{"formula": "SnPt2S3Se3", "sg": "P3m1, #156", "xc": "EV93", "hole effective mass (harmonic mean over directions) [m₀]": 1.745}
{"formula": "HgCd3S4", "sg": "R3m, #160", "case": "lattice parameters set to HgZn3S4 values", "xc": "PBEsol", "average electron effective mass [m₀]": 0.09}
{"formula": "SrSnZr2O6", "sg": "R3, #146", "xc": "MACE-MPA-0 (machine-learned potential)", "enthalpy of formation [eV/atom]": -2.93}
{"formula": "Sr2NbO4", "sg": "I4/mmm, #139", "xc": "PBEsol", "enthalpy of formation [eV/atom]": -2.88}
{"formula": "ZrRuSi", "sg": "P-62m, #189", "case": "uniaxial [11-20] strain of +1.5%", "lab value": "unstrained ZrRuSi (P-62m): volume = 15.78 Å³/atom (diffraction)", "xc": "r2SCAN", "volume per atom [Å³/atom]": 16.0}
{"formula": "Al6Se5S", "sg": "P3m1, #156", "case": "-1.5% (0001) biaxial strain", "xc": "HSE06+D3", "volume per atom [Å³/atom]": 24.2}
{"formula": "Zn2GeSiN4", "sg": "I-4, #82", "xc": "PET-OMAD-S (machine-learned potential)", "volume per atom [Å³/atom]": 10.8}
{"formula": "CuC4N6", "sg": "P42/mnm, #136", "case": "lattice parameters set to MnC4N6 values", "lab value": "unstrained CuC4N6 (Pnnm): ordered moment = 1.05 μB (powder, for Cu)", "xc": "LDA", "maximum local spin moment [μ_B]": 0.585}